DFT results

compound  space group  case  experiment  theory  remark  result
SnReS3Se  P3m1  (0001) in-plane biaxial strain of -1.5%  -  PBE+D3(BJ)  -  density of states N(E) averaged over approximately E_F ± 0.4 eV 0.458 states/eV per atom; elastic strain energy 6.268 meV atom⁻¹; average in-plane stress (σ_xx + σ_yy)/2 (tensile > 0) -3.251 GPa
Li2SrSnS4  I-42m  +2.4% [100] uniaxial strain  unstrained Li2SrSnS4 (I-42m): band gap = 3.1 eV (powder, optical absorption edge)  GW (G0W0 from PBE)  -  calculated minimum direct band gap 3.963 eV
ordered TiSi0.5Ge0.5  Pmmm  under biaxial strain of +1% in the (001) plane, other dimensions fixed  -  PET-OMat-S (machine-learned potential)  -  elastic strain energy 3.248 meV atom⁻¹; average in-plane stress (σ_xx + σ_yy)/2 (tensile > 0) 3.324 GPa
CsSrI3 (cesium strontium iodide)  Pm-3m  -  -  LDA  -  m_e* 0.30 mₑ
2H-germanium carbide  -  -  -  PBEsol  -  calculated minimum direct band gap 2.905 eV
Sc2SeTe2  -  sheet, -1.2% uniaxial strain in its plane, at right angles to a shortest lattice vector  -  GLLB-SC  doubtful  m_e* 0.47 mₑ
ZrSn3Se8  P-3m1  +3% [1-100] uniaxial strain  -  SevenNet-l3i5+D3(BJ) (machine-learned potential)  -  average volume per atom 26.1 Å³/atom
Zn2STe  P3m1  -  -  PBE  without LO-TO splitting  highest phonon wavenumber at q = 0 (without LO–TO splitting) 281 cm-1
Y3Sc4N7  C2/m  ordering with C2/m symmetry, 52% of pairs unlike  -  r2SCAN  -  average volume per atom 12.9 Å³/atom
MgZnO2  C2/m  -1.2% uniaxial strain along [100]  -  PBEsol  doubtful  reciprocal of the direction-averaged inverse hole effective mass 0.931 mₑ
Ga3PAsSb  P3m1  -  -  PBE  -  a-axis length 4.123 Å; unit cell dimension c 10.11 Å; D_calc 4.872 g/cm^3; average nearest-neighbor distance 2.470 Å
KSnF3 (potassium trifluorostannate(II))  Pm-3m  -  -  r2SCAN  -  calculated bandgap 1.81 eV